First-principles data

Q: What does r²SCAN give for K$_{2}$RbSc$_{3}$Te$_{6}$ in Cm, monoclinic?
A: The lattice constant a is 7.447 Å, the lattice constant b is 12.90 Å, the lattice constant c is 8.701 Å, the density is 4.413 g/cm³, the mean distance to the nearest neighbour is 3.098 Å and the β of the conventional cell is 106.6 °.

Q: What does r²SCAN give for Pb$_{2}$CdS$_{3}$ in P-3m1, trigonal?
A: The lattice constant a is 4.098 Å, the lattice constant c is 10.06 Å, the density is 7.071 g/cm³ and the mean distance to the nearest neighbour is 2.867 Å.

Q: What does r²SCAN give for Cd$_{3}$ZnS$_{4}$ in P-43m, cubic (at 3 GPa)?
A: The lattice constant a is 5.677 Å, the density is 4.819 g/cm³, the mean distance to the nearest neighbour is 2.390 Å, the shortest distance from Zn to its first shell of neighbours is 2.320 Å, the longest distance from Zn to its first shell of neighbours is 2.320 Å and the change in volume is -4.100 %.

Q: What does r²SCAN give for Zn$_{2}$SSe in P3m1, trigonal (at 2 GPa)?
A: The lattice constant a is 3.866 Å, the lattice constant c is 6.357 Å, the density is 4.880 g/cm³, the mean distance to the nearest neighbour is 2.343 Å, the shortest distance from S to its first shell of neighbours is 2.313 Å and the longest distance from S to its first shell of neighbours is 2.345 Å.

Q: What does r²SCAN give for Al$_{4}$N$_{3}$P in P-43m, cubic?
A: The lattice constant a is 4.650 Å, the density is 2.988 g/cm³, the mean distance to the nearest neighbour is 1.990 Å, the shortest distance from Al to its first shell of neighbours is 1.961 Å and the longest distance from Al to its first shell of neighbours is 2.193 Å.

Q: What does r²SCAN give for AuCd-type NbPt (-0.8% uniaxial strain along [001])?
A: The lattice constant a is 4.636 Å, the lattice constant b is 2.794 Å, the lattice constant c is 4.992 Å, the density is 14.79 g/cm³, the mean distance to the nearest neighbour is 2.794 Å and the shortest distance from Pt to its first shell of neighbours is 2.794 Å.

Task: estimate the HSE06 result for BaMgO$_{2}$ in P4/nmm, tetragonal.
Answer: lattice constant a 3.927 Å, lattice constant c 7.789 Å, density 5.353 g/cm³ and mean distance to the nearest neighbour 2.186 Å

Q: What does r²SCAN give for CdZnSeTe in R3m?
A: The lattice constant a is 4.332 Å, the lattice constant c is 21.19 Å, the density is 5.560 g/cm³, the mean distance to the nearest neighbour is 2.552 Å, the shortest distance from Se to its first shell of neighbours is 2.448 Å and the longest distance from Se to its first shell of neighbours is 2.661 Å.

Task: estimate the r²SCAN result for Lu$_{2}$TeSeH$_{2}$ in P-6m2, hexagonal.
Answer: lattice constant a 3.822 Å, lattice constant c 8.002 Å, density 9.161 g/cm³ and mean distance to the nearest neighbour 2.461 Å

Q: What does r²SCAN give for Si$_{2}$Ge$_{3}$C in Imm2, orthorhombic (-0.5% biaxial strain in the (001) plane)?
A: The lattice constant a is 3.663 Å, the lattice constant b is 11.06 Å, the lattice constant c is 5.259 Å, the density is 4.459 g/cm³, the mean distance to the nearest neighbour is 2.137 Å and the shortest distance from Ge to its first shell of neighbours is 1.997 Å.

Task: estimate the r²SCAN result for Sc$_{2}$InAlN$_{4}$ in R-3m, rhombohedral.
Answer: lattice constant a 3.155 Å, lattice constant c 30.56 Å, density 5.441 g/cm³ and mean distance to the nearest neighbour 2.200 Å

Task: estimate the r²SCAN result for Rb$_{2}$RuO$_{2}$Cl$_{4}$ in I4/mmm, tetragonal.
Answer: lattice constant a 7.165 Å, lattice constant c 9.096 Å, density 3.171 g/cm³, mean distance to the nearest neighbour 2.400 Å and mean distance from Rb to its 12 nearest neighbours 3.480 Å

Q: What does r²SCAN give for cubic perovskite PbMoO3 in Pm-3m?
A: The lattice constant a is 3.995 Å, the density is 9.148 g/cm³, the mean distance to the nearest neighbour is 2.163 Å and the mean distance from Pb to its 12 nearest neighbours is 2.825 Å.
Experiment gives it a = 3.999 Å (neutron powder diffraction at room temperature).

Q: What does r²SCAN give for GeSi9 in R3m?
A: The lattice constant a is 3.864 Å, the lattice constant c is 47.31 Å, the density is 2.650 g/cm³ and the mean distance to the nearest neighbour is 2.359 Å.

Task: estimate the r²SCAN result for SnGeSi6 in P-42m.
Answer: lattice constant a 5.604 Å, lattice constant c 5.611 Å, density 3.391 g/cm³, mean distance to the nearest neighbour 2.406 Å, shortest distance from Ge to its first shell of neighbours 2.420 Å and longest distance from Ge to its first shell of neighbours 2.420 Å

Q: What does r²SCAN give for InGaNAs in R3m, rhombohedral?
A: The lattice constant a is 3.742 Å, the lattice constant c is 37.76 Å, the density is 5.951 g/cm³ and the mean distance to the nearest neighbour is 2.196 Å.

Q: What does PBEsol give for BiInRb2I6 in R-3?
A: The lattice constant a is 8.765 Å, the lattice constant c is 20.91 Å, the density is 4.497 g/cm³, the mean distance to the nearest neighbour is 3.213 Å, the shortest distance from Rb to its first shell of neighbours is 3.694 Å and the longest distance from Rb to its first shell of neighbours is 3.836 Å.

Q: What does r²SCAN give for NaTaSe$_{2}$ in P-6m2, hexagonal?
A: The lattice constant a is 3.535 Å, the lattice constant c is 7.512 Å, the density is 7.392 g/cm³ and the mean distance to the nearest neighbour is 2.700 Å.

Q: What does PBEsol give for ZrNb3C4 in Pmmm?
A: The lattice constant a is 3.176 Å, the lattice constant b is 4.505 Å, the lattice constant c is 6.371 Å, the density is 7.615 g/cm³ and the mean distance to the nearest neighbour is 2.232 Å.

Task: estimate the r²SCAN result for RuN2 in Pnnm (+4.5% uniaxial strain along [001]).
Answer: lattice constant a 4.003 Å, lattice constant b 4.883 Å, lattice constant c 2.832 Å, density 7.744 g/cm³, mean distance to the nearest neighbour 1.572 Å and shortest distance from N to its first shell of neighbours 1.327 Å
Measurements on RuN2 (Pnnm) find a = 4.073, b = 4.888, c = 2.707 Å (on the paper's own axes).

Task: estimate the r²SCAN result for Ti$_{4}$VPd$_{3}$ in P4/mmm, tetragonal.
Answer: lattice constant a 2.914 Å, lattice constant c 14.45 Å, density 7.599 g/cm³ and mean distance to the nearest neighbour 2.725 Å

Q: What does r²SCAN give for GaAl$_{2}$P$_{3}$ in P3m1, trigonal (at 4 GPa)?
A: The lattice constant a is 3.813 Å, the lattice constant c is 9.337 Å, the density is 3.060 g/cm³, the mean distance to the nearest neighbour is 2.334 Å, the shortest distance from P to its first shell of neighbours is 2.333 Å and the longest distance from P to its first shell of neighbours is 2.340 Å.

Q: What does HSE06 give for In$_{5}$P$_{4}$Sb in Cm, monoclinic?
A: The lattice constant a is 14.12 Å, the lattice constant b is 4.260 Å, the lattice constant c is 10.44 Å, the density is 4.980 g/cm³, the mean distance to the nearest neighbour is 2.580 Å and the β of the conventional cell is 119.5 °.

Task: estimate the r²SCAN result for SrAl4O7 in C2/c (-1% uniaxial strain along [010]).
Answer: lattice constant a 13.10 Å, lattice constant b 8.939 Å, lattice constant c 5.558 Å, density 3.267 g/cm³, mean distance to the nearest neighbour 1.806 Å and shortest distance from Al to its first shell of neighbours 1.719 Å
When SrAl4O7 (C2/c) is measured, a = 13.039, b = 9.011, c = 5.536 Å (crystal structure refinement, on the paper's own axes). When SrAl4O7 (β, orthorhombic, Cmme) is measured, the density is 4.84 g/cm³ (single crystal, X-ray density, phase prepared at high pressure).